Simulation summary

Formula, Space group, Theory, Result, observed
cesium arsenide, P63/mmc, r2SCAN+rVV10, volume 46.8 Å³/atom, "Cs3As (P63cm): volume 46.77 Å³/atom (293 K, diffraction)"
RbAg, Fm-3m, r2SCAN+rVV10, ΔE_f 0.29 eV/atom, -
RbCr2F6, C2, r2SCAN+U, largest atom-resolved magnetic moment 3.09 Bohr magnetons; saturation magnetization 0.00 T; FM stabilisation energy against the most favourable competing order -5.6 meV per magnetic atom, -
ThPb, Cmcm, r²SCAN, magnetization M 0.00 μB per atom, -
In2NbS2, R3m, r²SCAN, theoretical density 5.78 g/cm^3; decomposition energy ΔE_d (compound minus competing phases) -5 meV atom⁻¹; E_coh 4.27 eV/atom; Fermi-level density of states 0.25 per eV per atom, -
Na2H(OH), Pnma, GGA-PBE, "calculated smallest direct band-gap energy E_g,dir 3.50 eV", -
Cs6Po2BrCl, P4mm, r2SCAN+rVV10, calculated E_gap 1.93 eV, -
thallium tetrathiophosphate, P-1, r2SCAN+rVV10, volume 25.7 Å³/atom, Tl3PS4 (Pnma): volume 26.53 Å³/atom (diffraction)